DFT results

La₇PdPt₄ (space group Cm, #8) / DFT (r2SCAN) / volume 29.7 Å³/atom
Y₂Sc₂C₂N (space group C2/m, #12) / DFT (r2SCAN) / volume 16.4 Å³/atom
Mg(ClO4)2 (space group P21/c) / DFT (r2SCAN) / volume 12.9 Å³/atom; vs lab value: volume 12.82 Å³/atom (296 K, diffraction)
Ti3Co2Pd2As4 (space group Pm) / DFT (r2SCAN) / volume 15.5 Å³/atom
Fe₅GeB₂ (space group I4/mcm, #140) / DFT (r2SCAN) / volume 10.3 Å³/atom
CoTi4Te8 (space group C2/m) / r²SCAN+rVV10 / volume 24.8 Å³/atom
FeIrSb₆ (space group C2/m, #12) / r²SCAN+rVV10 / volume 24.5 Å³/atom
Sr₂NiCuSn₄ (space group Amm2, #38) / DFT (r2SCAN) / volume 24.9 Å³/atom
V₄Rh₃Ir₂ (space group C2/m, #12) / DFT (r2SCAN) / volume 13.6 Å³/atom
La₂Rh₃Bi₅ (space group Cmc2₁, #36) / r²SCAN+rVV10 / volume 24.4 Å³/atom
La2Cr3Si4 (space group P21/c) / DFT (r2SCAN) / volume 20.3 Å³/atom
Ca₃Au₇Ga₄ (space group C2/m, #12) / DFT (r2SCAN) / volume 19.9 Å³/atom